| Crystal | Space group | System | experiment | Functional | Remark | Result |
|---|---|---|---|---|---|---|
| ZrHfZn | I4mm | - | - | LDA | - | compression modulus 120 GPa |
| BiSbTi4O11 | Cm | - | - | MACE-MPA-0 (machine-learned potential) | - | formation enthalpy -2.69 eV per atom |
| Zr4PdAg | P4/mmm | - | - | r2SCAN+D3(BJ) | - | near-Fermi-level density of states (DOS, window half-width ≈ 0.2 eV) 0.478 states/eV per atom |
| ordered Cs0.5Rb0.5HBr2 | I422 | - | - | PET-OMat-S (machine-learned potential) | - | formation enthalpy -1.17 eV per atom |
| Hf2SnS6 | C2/m | - | - | vdW-DF3-opt1 | - | hole eff. mass (directional harmonic avg.) 0.660 m₀ |
| LiCa4Al3N6 | Im-3m | - | - | HSE | - | calculated band-gap energy 0.76 eV |
| ZnScGaSe3Te | P1 | - | - | SevenNet-l3i5 (machine-learned potential) | - | V/N 29.2 Å3/atom |
| In2O3 | C2/m | +3% strain along the [100] axis, no transverse cell relaxation | - | r²SCAN | - | wavenumber of the lowest-lying optical phonon at the Brillouin zone centre (negative if imaginary) 41.77 cm^-1 |
| V3AuCu | I4mm | - | - | LDA | - | V/N 13.1 Å3/atom |
| ScRhPt2 | P4/mmm | - | - | r²SCAN | - | ab-plane ρ × λ 7.833 10⁻¹⁶ Ω m²; ρλ figure of merit for c-axis transport 7.639 10⁻¹⁶ Ω m² |
| MgTi2Cr | P4/mmm | on the lattice of MgTi2Mo | - | SevenNet-0 (machine-learned potential) | doubtful: it relaxed to a cell whose proportions differ from the given one's by over 8% | wavenumber of the lowest-lying optical phonon at the Brillouin zone centre (negative if imaginary) 122.5 cm^-1 |
| Ag2PbO2 | C2/c | - | volume 17.34 Å³/atom (diffraction) | AM05 | - | V/N 17.3 Å3/atom |